crystal, symmetry, case, functional, remark, result, expt.
yttrium scandium aluminum nitride YScAlN3, "P3m1, No. 156", "neutral missing Sc atom (v_Sc), 24-atom cell", HSE06 hybrid DFT, -, theoretical HOMO-LUMO gap 0.000 eV, -
r-boron nitride, "R3m, No. 160", "ultrathin sheet, 4 layers", optB86b-vdW, -, theoretical band gap Eg 4.05 eV, "BN (R3m): optical gap 6.15 eV (film, 1 layer, 4 K, deep-UV reflectance contrast)"
W2MoPtTe8, Pm, -, GGA-PBE, doubtful: it includes the strain energy of another functional's geometry, ΔE_mix vs. P21/m WMoTe4 and P21/m WPtTe4 45.16 meV per atom, -
niobium tungsten selenide NbWSe4, "P-3m1, No. 164", "Cr atom occupying a W lattice site (Cr_W), 1 in 6", r2SCAN+rVV10, -, lattice constant a 3.377 Å; lattice constant c 26.02 Å; avg. dopant–NN distance (6 neighbors) 2.475 Å; relative change in volume per atom -0.430 %, -